| formula | space group | case | expt. | theory | static refractive index in the independent-particle approximation | static birefringence Δn (IPA) |
|---|---|---|---|---|---|---|
| CaBe2N2 | I4/mcm | gap: HSE06, wavelength: 589, thickness: 500 | - | r2SCAN with independent particles and HSE06's gap, at long wavelengths | 2.11 | 0.065 |
| Fe2O(PO4) | C2/c | gap: HSE06, wavelength: 589, thickness: 200 | - | r2SCAN+U with independent particles and HSE06's gap, at long wavelengths | 2.49 | 0.787 |
| double perovskite Ca2FeWO6 | P21/c | gap: own, wavelength: 500, thickness: 500 | - | r2SCAN+U with independent particles and r2SCAN+U's gap, at long wavelengths | 2.26 | 0.093 |
| CdGaSbTe | R3m | gap: HSE06, wavelength: 589, thickness: 500 | - | r2SCAN with independent particles and HSE06's gap, at long wavelengths | 3.36 | 0.185 |
| lithium niobite (LiNbO2) | - | gap: HSE06, wavelength: 800, thickness: 500 | - | r2SCAN with independent particles and HSE06's gap, at long wavelengths | 2.773 | 0.948 |
| Na3LaO3 (sodium lanthanum oxide) | Pm-3m | gap: own, wavelength: 589, thickness: 500 | - | r2SCAN with independent particles and r2SCANh's gap, at long wavelengths | 1.79 | 0.000 |
| orthorhombic germanium monosulfide | - | gap: HSE06, wavelength: 589, thickness: 500 | refractive index 3.5 (single crystal, 298 K, zero-frequency limit, electronic part only) | r2SCAN+rVV10 with independent particles and HSE06's gap, at long wavelengths | 3.22 | 0.064 |
| BaAl2O(BO3)2 | R32 | gap: HSE06, wavelength: 420, thickness: 500 | - | r2SCAN with independent particles and HSE06's gap, at long wavelengths | 1.539 | 0.039 |
| orthorhombic barium orthosilicate | Pnma | gap: HSE06, wavelength: 589, thickness: 500 | refractive index 1.83 (at 589 nm, greatest principal value, immersion) | r2SCAN with independent particles and HSE06's gap, at long wavelengths | 1.795 | 0.023 |
| Ca2Hf3O8 (calcium hafnium oxide) | C2/m | gap: HSE06, wavelength: 589, thickness: 500 | - | r2SCAN with independent particles and HSE06's gap, at long wavelengths | 1.88 | 0.083 |
| Ga2TeS2 | I41md | gap: G0W0, wavelength: 589, thickness: 500 | - | r2SCAN with independent particles and G0W0's gap, at long wavelengths | 2.37 | 0.017 |
| chalcopyrite-type zinc tin phosphide | - | gap: HSE06, wavelength: 589, thickness: 500 | - | r2SCAN+rVV10 with independent particles and HSE06's gap, at long wavelengths | 3.15 | 0.022 |
| SrGa2O4 (strontium gallate) | P21/c | gap: HSE06, wavelength: 589, thickness: 500 | - | r2SCAN with independent particles and HSE06's gap, at long wavelengths | 1.735 | 0.030 |
| hexagonal YGaO3 | P63cm | gap: HSE06, wavelength: 589, thickness: 500 | - | r2SCAN with independent particles and HSE06's gap, at long wavelengths | 1.91 | 0.007 |
| Na3Bi2(BO3)3 | P21/c | gap: own, wavelength: 589, thickness: 500 | - | r2SCAN with independent particles and r2SCANh's gap, at long wavelengths | 1.85 | 0.134 |
| AgIn3As2S2 | P-4m2 | gap: HSE06, wavelength: 589, thickness: 500 | - | r2SCAN+rVV10 with independent particles and HSE06's gap, at long wavelengths | 3.023 | 0.062 |